DFT results

Crystal, Symmetry, Case, Functional, Remark, Volume [Å3/atom], measured
Sc₂MnNi₃, #65, -, MACE-MPA-0 (machine-learned potential), -, 14.5, -
A15 Mo₃Sn, -, -, MACE-MPA-0 (machine-learned potential), -, 16.6, -
Sr₂YFe₃O₉, #164, -, CHGNet 0.3.0 (machine-learned potential), -, 11.8, -
SrCaPdNiAs₄, #1, +1% uniaxial strain along [100], DFT (r2SCAN), -, 20.5, -
OsSb6O12, R-3, -, rev-vdW-DF2, doubtful: two programs disagree under rev-vdW-DF2, 14.8, -
LaOsSbO₆, #149, -, DFT-PBEsol, -, 14.0, -
SbCl5, P63/mmc, -, HSE06+D3, -, 33.3, volume = 31.50 Å³/atom (diffraction)
Zr₂Te, #63, -, PET-OMat-S (machine-learned potential), -, 22.4, -
double perovskite Sr₂CaIrO₆, -, -, DFT-PBEsol, not the ground state, 13.5, -
Pd3Ni3Ag2AuSn6, R3, -, DFT (r2SCAN), -, 18.1, -
Fe₆In₂SnSb, #187, -, GAM, -, 17.5, -
LiZnCdGaSe₄, #82, +1.5% biaxial strain in the (110) plane, DFT-PBEsol, -, 24.5, -
Ti₂C, #164, -, DFT-PBEsol, -, 12.9, -
NbW3Se7Te, P3m1, +3% uniaxial strain along [1-100], HSE06+D3(BJ), -, 20.0, -
Ru3ZnSi2, P4/mmm, at 6 GPa, PET-OMat-S (machine-learned potential), -, 12.7, -
C3HClTe3, P21/c, -, rVV10, -, 23.0, -
NaLiVF₆, #149, -, DFT-PBEsol, -, 11.3, -
Ga2Al3NAs4, R3m, -, GFN1-xTB (tight binding), -, 20.5, -
KNiO₆I, #149, -, DFT (LDA), -, 13.9, -
In5AsSb4, R3m, -, optB88-vdW, -, 35.2, -
body-centered cubic Ag, -, at 5 GPa, MACE-MPA-0 (machine-learned potential), -, 17.3, Ag (Fm-3m) at ambient pressure: volume = 16.87 Å³/atom (diffraction)
MgY₂Cu₂, #127, -, r2SCAN+D3(BJ), -, 21.1, volume = 21.76 Å³/atom (diffraction)
MnPdO₄, #12, -, rev-vdW-DF2, -, 11.1, -
Sc₃S₄, #12, -2.25% biaxial strain in the (010) plane, DFT (r2SCAN), -, 19.5, -